In experiments on Co3Ta (R-3m), the volume is 12.21 Å³/atom (diffraction).
Task: estimate the DFT-r2SCAN result for Co3Ta (space group R-3m).
Answer: cell volume per atom 11.8 Å^3/atom

Q: What does DFT-HSE06 give for Ca2MnGe2O7 (space group P-421m)?
A: The cell volume per atom is 14.2 Å^3/atom.

Task: estimate the r2SCAN+rVV10 result for Ag2SeTe (space group Cm).
Answer: cell volume per atom 26.0 Å^3/atom

Task: estimate the DFT-HSE06 result for Be8Si8Sb15N (space group C2).
Answer: cell volume per atom 22.9 Å^3/atom

Task: estimate the r2SCAN+rVV10 result for SeTe4Zn5 (space group I-4).
Answer: cell volume per atom 26.9 Å^3/atom

Task: estimate the DFT-r2SCAN result for La2PdGa3 (space group Cm).
Answer: cell volume per atom 22.5 Å^3/atom

Task: estimate the r2SCAN+rVV10 result for Y3ReC3 (space group Cmcm).
Answer: cell volume per atom 16.6 Å^3/atom

Experiment gives NiSnZr (F-43m) a volume of 19.04 Å³/atom (diffraction).
Task: estimate the DFT-r2SCAN result for NiSnZr half-Heusler.
Answer: cell volume per atom 19.1 Å^3/atom

As measured, Sn (I41/amd) has a volume of 27.05 Å³/atom (diffraction).
Q: What does r2SCAN+rVV10 give for beta-Sn?
A: The cell volume per atom is 27.1 Å^3/atom.

Q: What does DFT-r2SCAN give for Co2Si2U (space group I4/mmm)?
A: The cell volume per atom is 14.8 Å^3/atom.

Task: estimate the r2SCAN+rVV10 result for K2AuZn (space group R3m).
Answer: cell volume per atom 37.9 Å^3/atom

Task: estimate the r2SCAN+rVV10 result for BrISn (space group Pnma).
Answer: cell volume per atom 34.2 Å^3/atom

Q: What does DFT-r2SCAN give for Mn2Fe3Ge (space group I41/amd)?
A: The cell volume per atom is 12.7 Å^3/atom.

Task: estimate the DFT-r2SCAN result for Hf5N6Zr (space group P63/mmc).
Answer: cell volume per atom 11.7 Å^3/atom

Q: What does DFT-HSE06 give for GaLaO5Sr2 (space group Fmmm)?
A: The cell volume per atom is 14.6 Å^3/atom.

Task: estimate the r2SCAN+D4 result for Ho3AlC3 (space group Pmma).
Answer: cell volume per atom 17.3 Å^3/atom